formula; space group; case; theory; remark; result; expt.
ZrNbN; P4/nmm; (100) surface, 8.2 Å film; optB86b-vdW; -; workfunction 3.46 eV; -
Sn2AgCu5Sb2; Pm, monoclinic; -; PBEsol; -; "D_calc 8.685 g/cm³; mean nearest-neighbor separation 2.607 angstrom; cell parameter a 5.689 angstrom; unit-cell edge length b 4.007 angstrom; unit-cell edge length c 7.745 angstrom; conventional unit-cell parameter β 101.0 degrees"; -
Al3GaN4; P-4m2, tetragonal; neutral V_Al (site 2 of 2), 32-atom host supercell; HSE06; doubtful: a hybrid seldom loses a moment, so this one has probably kept a false state from its start; "calculated largest energy gap near the Fermi level 2.918 eV; calculated electronic gap between occupied and empty levels 0.000 eV; total spin moment m_s of the cell 0.000 μB; largest local spin magnetic moment μ_spin 0.000 μB"; Al3GaN4 (alloy, P63mc): band gap 5.2 eV (film, doped, 295 K, photoluminescence)
BiSb5Se6Te3; Cm, monoclinic; -; r2SCAN+D3(BJ); -; harmonic mean of the directional hole effective masses 0.303 m_0; -